When Al6Sb5P in Cm is calculated with MACE-MPA-0+D3(BJ) (machine-learned potential), the volume per atom is 27 Å³/atom.
We ran HSEsol on monoclinic In1 N6 Sc3 Y2 in Pm, No. 6 and found that its calculated largest gap near EF is 2.073 eV and its calculated occupied-unoccupied gap is 2.073 eV.
When MgCdZnTe3 in P63mc is calculated with DFT (PBE), the harmonic average of the effective mass of holes over crystal directions is 0.277 m_e.
When tetragonal manganese(IV) oxide in P42nm, No. 102 is calculated with RPBE+U, the calculated largest gap near EF is 0.729 eV and the calculated occupied-unoccupied gap is 0.729 eV. When MnO2 (P42/mnm) is measured, the band gap is 0.26 eV (powder).